Simulation summary

(010) GdSi surface (Pnma, orthorhombic), 7.7 Å slab by HSE06 -> theoretical band-gap energy 0.0 eV
(11-20) Co4ZnGa3 surface (R-3m, rhombohedral), 6.0 Å slab by HISS -> theoretical band-gap energy 0.0 eV
ilmenite-type ZnSnO3 (R-3) by LDA -> theoretical band-gap energy 1.5 eV; vs observed: band gap = 3.7 eV (powder, optical absorption)
ZrPd3Hg4 (I4/mmm) by HSE06 -> theoretical band-gap energy 0.0 eV
Hf2NbB6 (P6/mmm, hexagonal) by HSE06 -> theoretical band-gap energy 0.0 eV
BeZnCd4Te6 (Cm, monoclinic) by revM11 -> theoretical band-gap energy 6.1 eV
(010) ordered Sc0.8Ga0.2N surface (Immm, orthorhombic), 8.9 Å slab by HSE06 -> theoretical band-gap energy 1.7 eV
Cu2GeSeTe2 (Cm, monoclinic) by r2SCAN -> theoretical band-gap energy 0.0 eV
Hf2PtGa2 (C2/m, monoclinic) by SG4 -> theoretical band-gap energy 0.0 eV
HfNbTaTiC4 (P-1, triclinic) by HSE12+SOC -> theoretical band-gap energy 0.0 eV
Cu2MoSe4 (I-42m), sheet, 4 layers by HSE06 -> theoretical band-gap energy 1.7 eV
(100) LaRhGa3 surface (I4mm, tetragonal), 4.3 Å slab by r2SCAN -> theoretical band-gap energy 0.0 eV
OsAl2 (I4/mmm, tetragonal) by HSE06 -> theoretical band-gap energy 1.0 eV
(010) Li3NbO4 surface (Pmn2_1, orthorhombic), 11.2 Å slab by mBEEF -> theoretical band-gap energy 5.7 eV
Y2CuGa, (110) film, about 7 Å thick, with Au for the outermost Ga by r2SCAN -> theoretical band-gap energy 0.0 eV
(100) TiMo surface (Pmmn, orthorhombic), 8.9 Å slab by HSE06 -> theoretical band-gap energy 0.0 eV
Ti3Rh2Cu2Al (Pmm2) by mBEEF -> theoretical band-gap energy 0.0 eV
Ta2NbSe6H3 (Cm, monoclinic) by HSE06+D3 -> theoretical band-gap energy 2.2 eV
Rh2Pt4In5Sn3 (Pm) by r2SCAN+rVV10 -> theoretical band-gap energy 0.0 eV
SrCa2Cu9 (C2/m, monoclinic) by HISS -> theoretical band-gap energy 0.0 eV
(11-20) In3Al2N2P3 surface (R3m, rhombohedral), 7.6 Å slab by optB88-vdW -> theoretical band-gap energy 0.9 eV
La2Ni4AuSb3 (P-4m2, tetragonal) by r2SCAN -> theoretical band-gap energy 0.0 eV
(11-20) ordered In0.5Ga0.5F3 surface (R-3, rhombohedral), 12.9 Å slab by HISS -> theoretical band-gap energy 6.7 eV
(001) SrPtGe surface (P2_13, cubic), 9.9 Å slab by HSE06 -> theoretical band-gap energy 0.0 eV